Computed values

Formula; Symmetry; Case; Method; Calculated smallest direct gap [eV]; lab value
In7GaSe4S4; No. 156; P = 1 GPa; evGW0@PBEsol; 1.313; -
Cs2PdTe2; Immm; -; CAM-B3LYP; 4.996; -
cytosine monohydrate (C4H7N3O2); No. 14; -; DD-RSH-CAM; 7.356; -
orthorhombic barium indate; -; +1% axial strain in the [010] direction; HSE06; 2.203; Ba2In2O5 (Ima2): optical gap 2.94 eV (at an unstated temperature, by diffuse reflectance spectroscopy, on a polycrystal)
ordered Hf0.25Ti0.75O2; No. 21; -; HSE06; 3.734; -
C5H8Se3; No. 15; -; DD-r2SCANH; 4.016; -
Te2Se; No. 160; +2.4% biaxial (0001) strain at constant perpendicular cell length; GW (G0W0@r2SCAN); 0.952; -
Ga2Al4As5P; No. 156; -; GW (G0W0@HSE06); 2.296; -